First-principles data

Q: What does rev-vdW-DF2 give for Hg3SnS4 (space group P4/mmm, #123)?
A: The density of states within about 0.2 eV of the Fermi level is 0.262 states/eV per atom.

Task: estimate the PBEsol result for AlCu6Ge (space group Pmm2, #25) (+2% biaxial (100) strain at constant perpendicular cell length).
Answer: density of states within about 0.2 eV of the Fermi level 0.287 states/eV per atom, energy relative to the unstrained cell 9.680 meV/atom and mean in-plane stress, positive in tension 6.050 GPa

Q: What does PBE give for YNi2B2C (yttrium nickel borocarbide) (space group I4/mmm, #139)?
A: The density of states within about 0.2 eV of the Fermi level is 0.477 states/eV per atom, the Drude plasma energy (mean over directions) is 4.532 eV, the Drude plasma energy (in the basal plane) is 4.741 eV, the Drude plasma energy (along c) is 4.081 eV, the resistivity times mean free path, ρλ (mean over directions) is 10.12 10⁻¹⁶ Ω m² and the resistivity times mean free path, ρλ (in the basal plane) is 9.273 10⁻¹⁶ Ω m².
In the lab, it shows a plasma energy of 4.25 eV (reflectance and EELS) and a plasma energy of 4.25 eV (by reflectance and electron energy loss).

Task: estimate the PBEsol result for MoNbN2 (space group P4/mmm).
Answer: density of states within about 0.2 eV of the Fermi level 0.605 states/eV per atom and energy relative to the P-6m2 structure 86.92 meV/atom

Q: What does BLYP+SOC give for CaF2-type In2Au?
A: The density of states within about 0.2 eV of the Fermi level is 0.395 states/eV per atom and the mean Fermi velocity is 10.48 10⁵ m/s.

Task: estimate the vdW-DF-cx result for CrPC (space group R-3m, #166).
Answer: density of states within about 0.2 eV of the Fermi level 0.675 states/eV per atom

Q: What does LDA give for WVS2Te2 (space group P-6m2)?
A: The density of states within about 0.2 eV of the Fermi level is 0.671 states/eV per atom, the spin polarisation near the Fermi level is -5.02 % and the largest spin moment on one atom is 0.413 μB.

Q: What does r2SCAN give for FePtAuNi (space group Pmmm) (on the lattice of FePtPdNi)?
A: The density of states within about 0.2 eV of the Fermi level is 0.675 states/eV per atom, the mean Fermi velocity is 3.177 10⁵ m/s, the spin polarisation near the Fermi level is -67.40 % and the largest spin moment on one atom is 3.392 μB.